Calculated properties

HSE06+BSE predicts that trigonal CsLiO₂Zn (space group P3m1) has a refractive index at 589 nm including excitonic effects of 2.108.

WC predicts that D022 Pd₃V (space group I4/mmm) (+3% shear strain between [100] and [001]) has a net magnetic moment μ of 0.12 μB/atom.

DFT (PBEsol) gives trigonal GeSi₃ (space group P3m1) a softest optical mode frequency at q = 0 (negative if unstable) of 51.62 cm^-1.

DFT-LDA predicts that trigonal Ca₂Te₃Zn (space group P3̄m1) has a K0 of 52 GPa.

r2SCAN meta-GGA gives monoclinic InKS (space group P2₁/m) (+3% biaxial strain in the (001) plane, other dimensions held) a static dielectric constant ε0 of 13.5.

HLE16 predicts that rhombohedral Lu₂MgO₆Ti (space group R3̄) has a computed Eg of 3.17 eV.

DFT-LDA gives tetragonal NbV (space group P4/nmm) a computed Eg of 0.00 eV.

r2SCAN meta-GGA predicts that orthorhombic Au₃Ba₂Ge (space group Pmm2) has an enthalpy of formation of -0.74 eV per atom.

HSE12s predicts that rhombohedral Sb (space group R3̄m) (-3% biaxial strain in the (10-10) plane) (remark: without LO-TO splitting) has a highest optical phonon frequency at Γ of 166 cm^-1. In the lab, unstrained Sb (R-3m) shows a highest zone-centre phonon of 155.8 cm⁻¹ (single crystal, 7 K, femtosecond pump-probe reflectivity).

MACE-MPA-0 (machine-learned potential) predicts that tetragonal Pd₂Ta₅ (space group I4/mmm) has a Voigt–Reuss–Hill shear modulus of 63.03 GPa, an E_Hill of 170.9 GPa, an elastic modulus C11 of 268.0 GPa, an elastic modulus C12 of 195.4 GPa, an elastic modulus C13 of 150.9 GPa and an elastic modulus C33 of 257.4 GPa.

GLLB-SC predicts that orthorhombic Cl₃Cs₂Tl (space group Immm) has a computed Eg (direct) of 7.025 eV.

SevenNet-0 (machine-learned potential) predicts that tetragonal CHf₂N₃V₂ (space group P4/mmm) has an elastic modulus C44 of 59.54 GPa, a polycrystalline Poisson's ratio ν (Hill average) of 0.374, a polycrystalline P-wave velocity of 6.508 km/s, a transverse wave speed cT in a polycrystalline solid of 2.917 km/s and a Debye temperature ΘD from the average sound velocity of 447.2 K.

DFT (PBEsol) gives cubic Ag₃Se₄Ta (space group P4̄3m) a reciprocal of the direction-averaged inverse hole effective mass of 0.600 m0, a Voigt–Reuss–Hill shear modulus of 12.00 GPa, an E_Hill of 31.13 GPa, an elastic modulus C11 of 53.04 GPa and an elastic modulus C12 of 11.82 GPa.

r2SCAN meta-GGA predicts that hexagonal InPtZr (space group P6̄2m) has an average volume per atom of 19.6 Å³/atom.

HSE06 hybrid DFT predicts that hexagonal MoSe₈W₃ (space group P6̄m2) has a computed Eg of 1.81 eV.

MACE-MPA-0 (machine-learned potential) gives trigonal Al₂C₂Ca (space group P3̄m1) (-3.6% biaxial strain in the (0001) plane) an energy difference ΔE with respect to the unstrained lattice of 38.67 meV per atom and an average in-plane normal stress (+ tensile, − compressive) of -14.21 GPa.